Calculated properties

| Formula | Symmetry | System | Theory | Calculated electronic band gap [eV] | observed |
|---|---|---|---|---|---|
| Cu2ZnSi2 | C2/m | +1% biaxial strain in the (001) plane | HSEsol | 0.00 | - |
| BiFeO3 | P4mm | +3% uniaxial strain along [100], other dimensions held | SCAN | 1.47 | - |
| HfCuGe | P63/mmc | - | hybrid DFT (HSE06) | 0.00 | - |
| Hg4GeSTe4 | I4mm | on the lattice of Pb4GeSTe4 | HSE12 | 0.00 | - |
| ordered CuCNTe0.5Se0.5 | P3m1 | - | hybrid DFT (HSE06) | 2.28 | - |
| Sc3Cu2Ag3 | P-62m | - | DFT (PBEsol) | 0.00 | - |
| Mn3Co | P63/mmc | - | PBEsol+DMFT | 0.00 | - |
| ordered Sc3Zr0.5Ti0.5O | Cm | - | hybrid DFT (HSE06) | 0.00 | - |
| bcc Fe | Im-3m | spins up-up-down | DFT (PBEsol) | 0.00 | Fe (Im-3m): band gap = 0 eV (a metal, no gap) |
| NbW2Ge2Si4 | Fmm2 | - | hybrid DFT (HSE06) | 0.00 | - |
| Sn3S | Pmm2 | +2% biaxial strain in the (001) plane | hybrid DFT (HSE06) | 0.00 | - |
| Cd2Zn2Se3Te | P3m1 | - | DFT (r2SCAN) | 0.32 | - |